Calculated properties

When Hf₂C [Fd-3m] is calculated with PET-MAD-S 1.6 (machine-learned potential), the atomic volume is 16.4 Å³ per atom.

When HfZr3Pd2 [P4mm] is calculated with PET-OMAD-S (machine-learned potential), the atomic volume is 19.3 Å³ per atom.

We ran SevenNet-l3i5 (machine-learned potential) on CrInO₂ [R-3m] and found that its atomic volume is 13.6 Å³ per atom.

When V₂AgLi₅S₆Se₂ [Cm] is calculated with DFT (PBEsol), the atomic volume is 25.9 Å³ per atom.

When CsTlCu2Cl4 [I222] is calculated with r2SCAN meta-GGA, the atomic volume is 30.7 Å³ per atom.

We ran rev-vdW-DF2 on beta-PbO [Pbcm] and found that its atomic volume is 19.6 Å³ per atom. In experiments on PbO (Pbcm), the volume is 19.08 Å³/atom (diffraction).

We ran MACE-MPA-0 (machine-learned potential) on NbCr2W2 [Cm] and found that its atomic volume is 14.8 Å³ per atom.

When Cu₄Ti₃Si₂ [P-62m] is calculated with PET-MAD-S 1.6 (machine-learned potential), the atomic volume is 13.5 Å³ per atom.